1. tetragonal ordered W₂Si₀.₂₅Ge₀.₇₅ (space group P422): MACE-MPA-0 (machine-learned potential) formation energy from the elements 0.15 eV/atom
2. monoclinic O₂Pt₃S₂Te₂ (space group Cm): GGA-PBEsol density of states N(E) averaged over approximately EF ± 0.4 eV 0.216 states/eV per atom, G_VRH 39.32 GPa, polycrystalline Young's modulus (Hill) 100.8 GPa, Γ-point frequency of the computational cell's topmost phonon branch 401.5 cm-1, Poisson's ratio from the Hill-averaged bulk and shear moduli 0.281, isotropic aggregate VP 3.554 km/s
3. monoclinic CdCu₂PbSTe₃ (space group Cm): SevenNet-0 (machine-learned potential) G_VRH 7.75 GPa, polycrystalline Young's modulus (Hill) 21.82 GPa, Poisson's ratio from the Hill-averaged bulk and shear moduli 0.408, isotropic aggregate VP 2.904 km/s, transverse sound velocity vt of the polycrystalline aggregate 1.143 km/s, θD^el 123.9 K
4. hexagonal IrLaPt (space group P-6m2): rSCAN density of states N(E) averaged over approximately EF ± 0.2 eV 0.371 states/eV per atom, average vF 2.176 10⁵ m/s
5. tetragonal ordered Si₀.₁₂₅Ge₀.₈₇₅ (space group I-42m): GGA-PBEsol lowest q = 0 optical phonon frequency ν_opt (minus sign if imaginary) 76.09 cm-1
6. tetragonal Al₅Y (space group P4/mmm): optB88-vdW (remark: doubtful) density of states N(E) averaged over approximately EF ± 0.2 eV 0.472 states/eV per atom
7. tetragonal CaMo₂O₄ (space group I4₁/amd), +3.6% uniaxial strain along [100], other dimensions held: r²SCANh net magnetization 0.00 μ_B/atom
8. Cd2Zn3Al (space group R-3m): vdW-DF-cx mean atomic volume 17.6 Å3/atom
9. monoclinic AgKO₂ (space group C2/m): MACE-MPA-0 (machine-learned potential) formation energy from the elements -0.79 eV/atom
10. monoclinic OSb₂TiZr (space group C2/m): GGA-PBEsol mean atomic volume 20.7 Å3/atom
11. tetragonal Mg₂Sr (space group I4₁/amd): GGA-PBEsol density of states N(E) averaged over approximately EF ± 0.4 eV 0.756 states/eV per atom
12. TiAuZnAl (space group Pmmm), on the lattice of TiAuZnGa: r²SCAN (remark: without LO-TO splitting) ω_max(Γ) 344 cm-1
13. 2H-Au: HSEsol mean atomic volume 17.0 Å3/atom; vs experimental value: volume = 17.77 Å³/atom (diffraction)
14. rhombohedral AlB₃N₃Sb (space group R3m): GGA-PBEsol lowest q = 0 optical phonon frequency ν_opt (minus sign if imaginary) -34.40 cm-1
15. orthorhombic As₅Ga₆InSb₂ (space group Imm2): r²SCAN mean atomic volume 25.2 Å3/atom
16. orthorhombic Cl₄MgNa₂ (space group Cmmm): GGA-PBEsol lowest q = 0 optical phonon frequency ν_opt (minus sign if imaginary) 83.15 cm-1, average electronic part of the relative permittivity 2.516, polarization-averaged long-wavelength refractive index 1.586; vs experimental value: Cl4MgNa2 (Pbam): refractive index = 1.579 (at 589 nm, least principal value)
17. AlS (space group R-3m): HSE calculated minimum direct band gap 3.316 eV
18. tetragonal AgCuIn (space group I4mm): GGA-PBEsol mean atomic volume 16.5 Å3/atom
19. orthorhombic CsCuSe (space group Cmcm), -1.2% uniaxial strain along [100]: GGA-PBEsol strain-induced change in total energy 0.282 meV per atom, uniaxial normal stress (compression negative) -0.211 GPa
20. orthorhombic Ba₂CuIr (space group Amm2): AM05 mean atomic volume 28.6 Å3/atom
21. B2 AlSc (space group Pm-3m): GGA-PBEsol mean atomic volume 18.7 Å3/atom
22. monoclinic ordered GeS₀.₂Se₀.₄Te₀.₄ (space group Cm): PET-MAD-S 1.6 (machine-learned potential) incompressibility 30 GPa
23. tetragonal CuIrZnZr (space group I-4m2): GGA-PBEsol formation energy from the elements -0.39 eV/atom
24. NTi, +1.5% biaxial strain in the (001) plane: GGA-PBEsol room-temperature resistivity 16.3 μΩ cm; vs experimental value: unstrained NTi (fcc, Fm-3m): resistivity = 21.7 μΩ cm (293 K)
25. monoclinic AlMgN₃Si (space group P2₁): G0W0+BSE index of refraction at 589 nm (excitons included) 2.042
26. orthorhombic AuBr₃Rb₄ (space group Cmmm): HSE lowest q = 0 optical phonon frequency ν_opt (minus sign if imaginary) 28.14 cm-1
27. orthorhombic ordered HfSn₀.₅Ge₀.₅O₄ (space group Cmmm): DSH calculated energy band gap 4.80 eV
28. hexagonal Ba₂PbSiZn₂ (space group P-6m2), +2.25% shear strain between [1-100] and [11-20]: PET-OMat-S (machine-learned potential) (remark: without LO-TO splitting) ω_max(Γ) 211 cm-1
29. trigonal CSi₃ (space group P-3m1): GGA-PBEsol C33 315.2 GPa, C44 67.19 GPa, Poisson's ratio from the Hill-averaged bulk and shear moduli 0.258, hardness (Vickers, empirical estimate) 9.609 GPa, isotropic aggregate VP 8.414 km/s, transverse sound velocity vt of the polycrystalline aggregate 4.806 km/s
30. K2PbHgCl6 (space group R3): GGA-PBEsol incompressibility 27 GPa
31. In5GaAs2P2Sb2 (space group C2): r²SCAN+rVV10 mean atomic volume 28.2 Å3/atom
32. alpha-rhombohedral B, +0.75% uniaxial strain along [11-20]: r²SCAN cell parameter a 4.901 angstrom, c-axis length 12.51 angstrom, theoretical density 2.472 g/cm^3, average nearest-neighbour interatomic distance 1.721 angstrom, shortest B–X distance (X in the first shell) 1.668 angstrom, longest B bond length in the first coordination shell 2.044 angstrom; vs experimental value: B (β-rhombohedral, R-3m): density = 2.34 g/cm³ (grown with N2, under 0.2 wt% N); unstrained B (α-rhombohedral, R-3m): a = 4.908, c = 12.567 Å (hexagonal cell)